DFT results

GaCuMgSe3 [Cm, No. 8] was studied in PBEsol, where its theoretical band gap equals 0.22 eV. Within PET-OMat-S (machine-learned potential), Bi2PdLa [P4/nmm, No. 129] is found to have a lowest optical phonon at the zone centre (negative if imaginary) of -26.14 cm⁻¹. Within PBEsol, SrCaS2 [R-3m] is found to have a hole mass (harmonic mean over directions) of 0.486 m_e, a shear modulus (Hill average) of 37.63 GPa, a Young's modulus (Hill average) of 92.58 GPa, an elastic constant C11 of 103.9 GPa and an elastic constant C12 of 29.67 GPa. Within BEEF-vdW, Cd3ZnS3Te [P3m1] (-3% biaxial strain in the (0001) plane) is found to have an energy relative to the unstrained cell of 13.48 meV/atom and a mean in-plane stress, positive in tension of -2.512 GPa. BaMg4O5 [C2/m] was studied in HSE06, where its theoretical band gap equals 4.22 eV. Within HSE06, GaPdPt2 [P4/mmm, No. 123] (remark: without LO-TO splitting) is found to have a highest zone-center phonon frequency of 226 cm⁻¹. Within PBEsol, AgPt2Y [I4/mmm, No. 139] is found to have an elastic constant C13 of 134.2 GPa, an elastic constant C33 of 227.5 GPa, an elastic constant C44 of 80.96 GPa, a Drude plasma energy (mean over directions) of 4.822 eV, a Drude plasma energy (in the basal plane) of 4.828 eV and a Drude plasma energy (along c) of 4.809 eV. Within MACE-MPA-0 (machine-learned potential), SnC [P42/mnm] (+0.5% uniaxial strain along [001]) is found to have a volume of 17.1 Å³ per atom. Te [P3_121, No. 152] (pressurized to 0.5 GPa) was studied in PBEsol, where its volume equals 31.6 Å³ per atom. In the lab, Te (P3121) at ambient pressure shows a volume of 33.99 Å³/atom (diffraction). WMgS4 [P2/c, No. 13] (-4.5% (100) biaxial strain) was studied in LDA, where its volume equals 18.9 Å³ per atom. Ir2LiGe2 [I4/mmm, No. 139] was studied in r²SCAN, where its theoretical band gap equals 0.00 eV. Within PBEsol, Mg2NaKGe4O10F2 [C2/m, No. 12] is found to have a bulk modulus of 46 GPa. Within PBEsol, AlGa4P4As [Imm2, No. 44] (remark: without LO-TO splitting) is found to have a highest zone-center phonon frequency of 447 cm⁻¹. Within vdW-DF-cx, ZnRuNb [P6_3/mmc, No. 194] is found to have a formation energy of 0.06 eV per atom. monoclinic TaBiBa2O6 was studied in r²SCAN, where its formation energy equals -2.81 eV per atom. Within r2SCAN+D3(BJ), SP2O6F2 [P-3] (remark: without LO-TO splitting) is found to have a highest zone-center phonon frequency of 1056 cm⁻¹. Within PET-MAD-S 1.6 (machine-learned potential), Ge2Sn4SiC [Amm2, No. 38] is found to have a volume of 25.0 Å³ per atom. ZnTi3B4 [Pmmm, No. 47] was studied in HSE06, where its density of states within about 0.2 eV of the Fermi level equals 0.151 states/eV per atom. Within LDA, Mg2GaGe [C2] is found to have a volume of 19.4 Å³ per atom. PdSiS3 [C2/m, No. 12] (uniaxially strained by -2.25% along [010]) was studied in rVV10, where its energy relative to the unstrained cell equals 4.447 meV/atom and its uniaxial stress, positive in tension equals -2.979 GPa. Pd2HfMg [Fm-3m, No. 225] was studied in LAK, where its formation energy equals -0.61 eV per atom. Sn2AuNi2 [P3m1, No. 156] (pressurized to 6 GPa) was studied in HSE12, where its volume equals 16.0 Å³ per atom. Ni4TaHfSi4 [Cmmm, No. 65] (pressurized to 20 GPa) was studied in optPBE-vdW, where its density of states within about 0.2 eV of the Fermi level equals 0.529 states/eV per atom. Within HISS, Ga2Ag2S3Se [C2, No. 5] (remark: without LO-TO splitting) is found to have a highest zone-center phonon frequency of 374 cm⁻¹.